chalcopyrite BeSiN2, biaxially strained by -0.75% in the (100) plane by TASK -> theoretical lowest direct band-gap energy E_dir 4.769 eV
monoclinic strontium bismuth oxide SrBi2O4 (C2/m), uniaxial strain ε = -1% along [001] by RS-DDH+SOC -> theoretical lowest direct band-gap energy E_dir 4.146 eV
orthorhombic Ba5OSe4 (Immm) by HSE06 -> theoretical lowest direct band-gap energy E_dir 2.893 eV
monoclinic Na2ScPS4 (P2/m) by RS-DDH -> theoretical lowest direct band-gap energy E_dir 2.170 eV
monoclinic cadmium zinc tungsten sulfide CdZn3W4S16 (P2) by PBE0-1/3+SOC -> theoretical lowest direct band-gap energy E_dir 0.968 eV
tetragonal gallium aluminum nitride GaAl2N3 (I-4m2), uniaxial strain ε = +1.6% along [100] by HSE06 -> theoretical lowest direct band-gap energy E_dir 4.482 eV; vs experiment: GaAl2N3 (alloy, P63mc): band gap 4.87 eV (film, optical transmittance and reflectance)
monoclinic YBS3 (C2/m), (001) plane strained biaxially by +2.25%, remaining dimensions unchanged by MVS -> theoretical lowest direct band-gap energy E_dir 2.358 eV
rhombohedral strontium tin sulfide Sr4SnS5 (R-3m) by HSE06 -> theoretical lowest direct band-gap energy E_dir 2.500 eV
trigonal BaMg2PAs (P3m1) by M08-HX -> theoretical lowest direct band-gap energy E_dir 4.266 eV
ZnO (F-43m), +1.6% biaxial strain in the (110) plane, other dimensions held by r2SCAN0 -> theoretical lowest direct band-gap energy E_dir 3.274 eV; vs experiment: unstrained ZnO (zinc blende, F-43m): band gap 3.27 eV
LaGeNO2 (Imma) by DD-r2SCANH -> theoretical lowest direct band-gap energy E_dir 2.349 eV
orthorhombic strontium lead hafnium oxide SrPbHf2O6 (Imm2) by r2SCAN+rVV10 -> theoretical lowest direct band-gap energy E_dir 4.123 eV
pyrochlore-type Sc2Si2O7, biaxially strained by -2% in the (111) plane by HSE06 -> theoretical lowest direct band-gap energy E_dir 5.746 eV
trigonal TiAs2O6F2 (P-3) by HISS -> theoretical lowest direct band-gap energy E_dir 5.992 eV
orthorhombic ZnCd4SSe4 (Imm2) by HSE06 -> theoretical lowest direct band-gap energy E_dir 1.623 eV
coesite (SiO2) (C2/c), biaxially strained by +1% in the (010) plane by rev-vdW-DF2 -> theoretical lowest direct band-gap energy E_dir 5.839 eV; vs experiment: unstrained SiO2 (P42/mnm): optical gap 8.75 eV (single crystal, 290 K, optical absorption threshold)
trigonal scandium aluminum tungsten oxide ScAlWO6 (P-31c) by HISS -> theoretical lowest direct band-gap energy E_dir 5.187 eV
trigonal Rb3ClBr2 (P-3m1), cell parameters taken from Cs3ClBr2 by WC -> theoretical lowest direct band-gap energy E_dir 4.111 eV
monoclinic InAl3P2Sb2 (Cm), biaxially strained by +1% in the (001) plane by GW (G0W0 from r2SCAN) -> theoretical lowest direct band-gap energy E_dir 1.887 eV
MgAl2GeN4 (I-42m), -1.5% biaxial strain in the (100) plane by HSE06 -> theoretical lowest direct band-gap energy E_dir 4.685 eV
Li2NiO2 (Immm) by HSE06 -> theoretical lowest direct band-gap energy E_dir 4.147 eV
orthorhombic GaIn4P2As3 (Imm2) by r²SCAN -> theoretical lowest direct band-gap energy E_dir 0.473 eV
orthorhombic Ga3AlP2As2 (Pmm2), external pressure of 0.5 GPa by AK13 -> theoretical lowest direct band-gap energy E_dir 2.309 eV
tetragonal TlHSe (I4mm), cell parameters taken from CsHSe by LDA -> theoretical lowest direct band-gap energy E_dir 1.579 eV
monoclinic IrSbAs (P2_1/c) by PBEsol -> theoretical lowest direct band-gap energy E_dir 0.885 eV
rhombohedral Al4PAs3 (R3m), external pressure of 6 GPa by LC-ωPBE -> theoretical lowest direct band-gap energy E_dir 7.905 eV
monoclinic Zr2PtS4Se2 (C2/m) by r2SCAN+D3(BJ) -> theoretical lowest direct band-gap energy E_dir 1.228 eV
trigonal cadmium zinc telluride CdZn5Te6 (P3m1) by r²SCAN -> theoretical lowest direct band-gap energy E_dir 1.459 eV
BaZnO2 (Cmcm) by AM05 -> theoretical lowest direct band-gap energy E_dir 2.319 eV
cubic Ba2ZrGeO6 (Fm-3m), cell parameters taken from Ba2ZrSnO6 by revPBE0 -> theoretical lowest direct band-gap energy E_dir 5.400 eV
ZrMo2O8 (C2/c), -0.8% uniaxial strain along [010] by PBEsol -> theoretical lowest direct band-gap energy E_dir 3.000 eV
rhombohedral CaGa2B2O7 (R32) by r²SCAN -> theoretical lowest direct band-gap energy E_dir 4.599 eV